compound	symmetry	system	functional	calculated Eg [eV]	expt.
ordered K0.75Na0.25H	#221	-	HSE06@PBE	3.23	-
ZnO	-	+2% uniaxial strain along [0001], other dimensions held	GLLB-SC	2.25	unstrained ZnO (wurtzite, P63mc): band gap = 3.37 eV (bulk)
cubic TaKO3	-	-1.2% biaxial strain in the (001) plane	TPSS	2.34	unstrained TaKO3 (perovskite, Pm-3m): band gap = 3.5 eV (approximate)
In3GaN4	R-3m	-	PBE0	1.92	-
InCuSe2	#122	on the lattice of CuInS2	DFT-r2SCAN	0.48	unstrained InCuSe2 (chalcopyrite, I-42d): band gap = 1.02 eV
CuRu2	#164	-	r2SCAN+rVV10	0.00	-
NaCl-type SnAs	-	at 3 GPa	WC	0.00	-
HfSiC2	#160	on the lattice of TiSiC2	DFT-r2SCAN	1.50	-
antiperovskite InSc3C	#221	on the lattice of Sc3AlC	DFT-r2SCAN	0.00	-
ZnLi2Ge	#216	-	HSEsol	0.40	-
ScInN2	P-4m2	-	DFT-PBE	1.31	-
gahnite (Al2ZnO4)	-	at 3 GPa	optB88-vdW	4.37	-
BAlN2	#160	-	PBE+D2	2.93	-
rutile RuO2	-	-	PBE+SOC	0.00	band gap = 0 eV (rutile, metallic, no gap)
half-Heusler NiScSb	#216	+0.5% biaxial strain in the (111) plane	DFT-HSE06	0.37	unstrained NiScSb (F-43m): band gap = 0.38 eV (Arrhenius fit of resistivity)
SnCd2SSe2	#107	on the lattice of Pb2SnSSe2	LAK	0.00	-
AlSb	-	+3% uniaxial strain along [110]	PBE+D3	0.93	unstrained AlSb (zincblende, F-43m): band gap = 1.63 eV
MgGeN2	#156	-0.75% biaxial strain in the (0001) plane	HSE06@PBE	1.55	MgGeN2 (Pna21): band gap = 4.28 eV (film, optical transmittance)
antifluorite Li2Te	-	+1.2% uniaxial strain along [111]	GW (G0W0@PBE)	3.61	-
GaB2N2P	#156	on the lattice of AlB2N2P	DFT-PBEsol	0.39	-
AlGaInN3	#156	-	HSE06@PBE	1.94	-
AlBAs2	#160	-	GW (G0W0@PBE)	1.05	-
hexagonal GaInO3	#194	-1.6% uniaxial strain along [0001]	SCAN	2.10	unstrained GaInO3 (β-Ga2O3 type, C2/m): band gap = 3.3 eV (approximate)
ordered Sc0.5Ga0.5N	#156	+3% biaxial strain in the (0001) plane	DFT-HSE06	2.66	-
GaN	-	-3% uniaxial strain along [0001], other dimensions held	PBE+rVV10L	1.89	unstrained GaN (wurtzite, P63mc): band gap = 3.39 eV (298 K)
Zn2MgS3	#119	on the lattice of CdZn2S3	DFT-PBEsol	2.24	-
Pd3Rh	Pm-3m	-	DFT (LDA)	0.00	-
TaAs2	C2/m	-	DFT-PBEsol	0.00	-
ordered Cd0.5Zn0.5S	#115	at 2 GPa	DFT (LDA)	1.32	-
antifluorite Be2C	-	-	DFT-PBE	1.17	-
rock-salt CaSe	Fm-3m	-	GW (G0W0@PBE)	3.58	band gap = 3.85 eV
zinc-blende CdSe	F-43m	-	HSEsol	1.44	band gap = 1.7 eV (sphalerite, 300 K, direct)